DFT results

## GaSr3N3 (space group P6_3/m)
GGA-PBE results
net spin moment: 0.00 μB per atom

## Ga4Mn3Si3N10 (space group P1)
r²SCAN results
maximum magnetic moment on an individual atom: 3.81 μB
magnetic polarization J: 0.00 T
energy of the lowest non-ferromagnetic order relative to the ferromagnetic state: -210 meV per magnetic atom

## TaRuSr2O6 (space group C2/m)
r²SCAN results
maximum magnetic moment on an individual atom: 0.61 μB
magnetic polarization J: 0.09 T
abs((N_↑ − N_↓)/(N_↑ + N_↓)) at EF: 100 %
energy of the lowest non-ferromagnetic order relative to the ferromagnetic state: 40 meV per magnetic atom

## YCmBr6 (space group R3)
r2SCAN+rVV10 results
heat of formation: -2.07 eV per atom

## TiCsF4 (space group P4/mmm)
r2SCAN+rVV10 results
volume: 17.3 Å3/atom
experiment: TiCsF4 (P4/nmm): volume = 16.91 Å³/atom (diffraction)

## OsCrCeO6 (space group P312), transition: Curie
r2SCAN+U fit to orders, Monte Carlo results
TC (energy-mapping method): 113 K

## Al4GaCoSc (space group P4/mmm)
r²SCAN results
volume: 15.8 Å3/atom

## Ba3Er2O6 (space group C2/m)
r²SCAN results
density: 6.91 g/cm³
energy relative to competing phases: 62 meV/atom